Crystal, Space group, System, observed, Functional, Remark, Result
Sn4SSe2Te, R3m, -, -, r2SCAN, doubtful: the gap is so narrow that the bands may be inverted, conduction-band effective mass 0.15 m0
Si3CSn2, Imm2, -0.75% biaxial strain in the (100) plane, -, PBEsol, -, electronic density of states near the Fermi level (within about 0.2 eV) 0.170 states/eV per atom; E_strained − E_unstrained 0.792 meV atom⁻¹; ⟨σ∥⟩ (tension positive) -0.956 GPa
bismuth niobate (BiNbO4), C2/c, +1% biaxial strain in the (001) plane, "BiNbO4 (Pnna): optical gap = 3.08 eV (at an unstated temperature, by diffuse reflectance, on a polycrystal)", vdW-DF-cx, -, computed band-gap energy 2.7 eV
Zr3Au6Fe2Co, C2/m, -, -, BEEF-vdW, -, electronic density of states near the Fermi level (within about 0.4 eV) 0.772 states/eV per atom
Tl2HSBr, P21/m, -2% uniaxial strain along [100], -, LDA, -, computed minimum vertical band gap 1.643 eV
RbPCl6, C2/m, -, -, PBEsol, -, incompressibility 8 GPa
BeMg2Zn2Te5, R3m, "+2.4% uniaxial strain along [1-100], other dimensions held", -, PBEsol, without LO-TO splitting, top zone-centre optical mode 464 1/cm
MnFe2Ni, P4/mmm, at 2.5 GPa, -, AM05, doubtful: it relaxed to a cell whose proportions differ from the given one's by over 8%, volume 10 Å³/atom